DFT results

Formula & Space group & Case & Functional & Result & experimental value \\
\hline
Ga6ON5 & P3m1 & - & r2SCAN meta-GGA & ΔE$_{f}$ -0.7 eV/atom & - \\
CdZnBr$_{4}$ (cadmium zinc bromide) & I4$_{1}$cd, #110 & - & r2SCAN meta-GGA & mass density 4.16 g/cm³; energy above the lowest-energy combination of other phases 35 meV/atom; cohesive energy E$_{c}$ 2.33 eV/atom & - \\
intermetallic ScHf$_{7}$Os$_{8}$ & I4/mmm, #139 & - & r2SCAN meta-GGA & volume 17 A^3/atom & - \\
Mg$_{4}$Se$_{3}$S & P$\bar{4}$3m, #215 & - & HSE06 hybrid DFT & computed E$_{g}$^dir 3.72 eV; computed band gap with SOC 3.60 eV & - \\
intermetallic LuMgPt$_{2}$Bi$_{2}$ & P$\bar{4}$m2, #115 & - & r²SCAN+rVV10 & volume 23 A^3/atom & - \\
intermetallic Zn$_{3}$Al & Pm$\bar{3}$m, #221 & - & r2SCAN meta-GGA & G 15 GPa; E 42 GPa & - \\
CaZn$_{2}$Al$_{2}$Ge$_{2}$ (calcium zinc aluminum germanide) & P$\bar{6}$m2, #187 & - & r2SCAN meta-GGA & incompressibility 63 GPa & - \\
Zn$_{2}$TiGeN$_{4}$ & Pc, #7 & - & r2SCAN meta-GGA & G 78 GPa; E 203 GPa & - \\
famatinite-type InGa$_{3}$N$_{4}$ & - & temperature: 300 & r2SCAN meta-GGA & r2SCAN Boltzmann-transport lattice thermal conductivity κ$_{l}$ along the best-conducting direction at 300 K 85.35 W/m·K; average lattice thermal conductivity κ$_{L}$ at 300 K without isotope scattering (Boltzmann transport equation, r2SCAN) 94.22 W/m·K; relative weight of four-phonon processes in the scattering of heat-conducting phonons at 300 K (r2SCAN Boltzmann transport) 4.0 %; phonon MFP at 50% of cumulative κ$_{L}$ at 300 K from the Boltzmann transport equation with r2SCAN 250.9 nm; lattice thermal conductivity along the a axis at 300 K from the Boltzmann transport equation with r2SCAN 85.35 W/m·K; κ$_{ph}$(300 K) parallel to b from the Peierls–Boltzmann equation at the r²SCAN level 85.35 W/m·K & In0.25Ga0.75N (alloy, P63mc): thermal conductivity 2.8 W/(m K) (film, 608 nm, 295 K, time-domain thermoreflectance) \\
NaBa$_{7}$Fe$_{2}$Ti$_{3}$Nb$_{3}$O$_{24}$ & R3m, #160 & - & r²SCAN+U & mass density 6.02 g/cm³; energy above the lowest-energy combination of other phases 12 meV/atom & - \\
GaWSe$_{3}$ (gallium tungsten selenide) & P3, #143 & - & r²SCAN+rVV10 & mass density 7.08 g/cm³; energy above the lowest-energy combination of other phases 12 meV/atom; cohesive energy E$_{c}$ 4.53 eV/atom & - \\
PbSb (lead antimonide) & P6$_{3}$/mmc, #194 & - & DFT-LDA & mass density 9.08 g/cm³; energy above the lowest-energy combination of other phases 90 meV/atom; N(E$_{F}$) 0.58 per eV per atom & - \\
MgZn$_{2}$O$_{3}$ (magnesium zinc oxide) & Cmc2$_{1}$, #36 & - & HSE06 hybrid DFT & volume 12 A^3/atom & - \\
rock-salt SrO & Fm$\bar{3}$m, #225 & - & r2SCAN meta-GGA & G 60 GPa; E 148 GPa & shear modulus 58.69 GPa (rock salt, single crystal, 298 K, Hill average from single-crystal constants, ultrasonic pulse), Young's modulus 143 GPa (cubic, polycrystal, 293 K) \\
RhIr$_{3}$O$_{8}$ (rhodium iridium oxide) & Cmmm, #65 & (0 1 0)-oriented surface & r2SCAN meta-GGA & surface formation energy 1.8 J/m^2 & - \\
SrSn$_{2}$Sb$_{2}$ (strontium tin antimonide) & R$\bar{3}$m, #166 & - & r2SCAN meta-GGA & ΔE$_{f}$ -0.5 eV/atom & - \\
CdGa$_{2}$SnP$_{4}$ (cadmium gallium tin phosphide) & I$\bar{4}$2m, #121 & temperature: 300 & Boltzmann equation in PET-MAD, on a structure that the potential relaxed and DFT didn't & MLIP-BTE fraction of phonon thermal conductivity arising from intermode tunneling at 300 K 0.24 %; fraction of the scattering of heat-carrying phonons arising from four-phonon (4ph) processes at 300 K in a Boltzmann transport calculation with a machine learning interatomic potential (MLIP) 16.4 %; cutoff MFP giving half of the total lattice thermal conductivity at 300 K by the BTE with a machine-learned force field 338.3 nm; lattice thermal conductivity along the a axis at 300 K from the Boltzmann transport equation with a machine learning interatomic potential 24.49 W/m·K; BTE-calculated LTC along the b axis at 300 K using a machine-learning force field (MLFF) 24.49 W/m·K; MLIP-based BTE lattice thermal conductivity along c at 300 K 20.82 W/m·K & - \\
Li$_{2}$O$_{2}$ (lithium oxide) & P$\bar{6}$m2, #187 & - & HSE06, on the structure from r²SCAN, of the electrons alone, at long wavelengths & refractive index n (HSE06) 1.638; HSE06-calculated refractive-index anisotropy Δn 0.293 & - \\
tetragonal PtS & - & - & HSE06 hybrid DFT & volume 19 A^3/atom & volume 18.36 Å³/atom (diffraction) \\
(1 0 0)-oriented Pb$_{4}$Sn$_{2}$TaSbO$_{13}$ surface & C2, #5 & - & r2SCAN meta-GGA & surface formation energy 0.9 J/m^2 & - \\
CuZn$_{2}$GaTe$_{4}$ (copper zinc gallium telluride) & I$\bar{4}$, #82 & temperature: 300 & r2SCAN meta-GGA & c-axis lattice thermal conductivity at 300 K from the Boltzmann transport equation with r2SCAN 11.15 W/m·K & - \\
Ti2FeNiAs2 & I-42d & - & r²SCAN with the gap of HSE06, with independent particles & thin-film extinction coefficient (k) at λ = 365 nm 2.66; thin-film refractive index (n) at λ = 365 nm 3.58 & - \\
CaMnB4 & Pbam & - & r2SCAN meta-GGA & ΔE$_{f}$ -0.4 eV/atom & - \\
(NO)$_{2}$(B$_{2}$F$_{7}$)(BF$_{4}$) & C2, #5 & - & r²SCAN+rVV10 & mass density 2.29 g/cm³; energy above the lowest-energy combination of other phases -11 meV/atom; cohesive energy E$_{c}$ 4.67 eV/atom & - \\
Bi3O3S & P-31m & - & r2SCAN meta-GGA & magnetization M 0.0 μB/atom & - \\
(1 0 1)-oriented Se$_{2}$O$_{5}$ surface & P2$_{1}$/c, #14 & - & r²SCAN+rVV10 & surface formation energy 0.2 J/m^2 & - \\
Ag$_{2}$MgGeTe$_{4}$ & Pc, #7 & - & r2SCAN meta-GGA & r2SCAN Boltzmann-transport lattice thermal conductivity κ$_{l}$ along the best-conducting direction at 300 K 0.83 W/m·K & - \\
HgCd3Se8 & R-3 & temperature: 600, bands: hse06, carriers: electrons, doping: 19 & AMSET without the carriers' screening of phonons (r²SCAN's bands fitted to HSE06's, with spin-orbit coupling) & μ$_{n}$ at 600 K from AMSET 13 cm²/(V s); electron mobility μ$_{e}$ at 600 K along the second-highest-mobility axis (AMSET) 14 cm²/(V s); relative contribution of polar optical phonons to electron scattering in the pure crystal at 600 K 93 %; 1/τ$_{POP}$ (electrons, pure crystal, 600 K) 218.2 per ps; electron mobility at n = 10¹⁹ cm⁻³ and 600 K (AMSET) 12 cm²/(V s); electrical conductivity at an electron concentration of 10¹⁹ cm⁻³ and 600 K (AMSET) 20 S/cm & - \\
Ag$_{2}$GaAlTe$_{4}$ (silver gallium aluminum telluride) & I$\bar{4}$2m, #121 & temperature: 300 & r²SCAN+rVV10 & r2SCAN Boltzmann-transport lattice thermal conductivity κ$_{l}$ along the best-conducting direction at 300 K 2.12 W/m·K; average lattice thermal conductivity κ$_{L}$ at 300 K without isotope scattering (Boltzmann transport equation, r2SCAN) 1.82 W/m·K; relative weight of four-phonon processes in the scattering of heat-conducting phonons at 300 K (r2SCAN Boltzmann transport) 25.6 %; phonon MFP at 50% of cumulative κ$_{L}$ at 300 K from the Boltzmann transport equation with r2SCAN 13.6 nm; lattice thermal conductivity along the a axis at 300 K from the Boltzmann transport equation with r2SCAN 2.12 W/m·K; κ$_{ph}$(300 K) parallel to b from the Peierls–Boltzmann equation at the r²SCAN level 2.12 W/m·K & - \\
AlNbO3 & P-1 & - & r2SCAN meta-GGA & incompressibility 176 GPa & - \\
Li5Be2Si2 & P-3m1 & - & r2SCAN meta-GGA & G 57 GPa; E 127 GPa & - \\
BHS & Pnnm, #58 & - & HSE06+D3 & computed bandgap 4.7 eV & - \\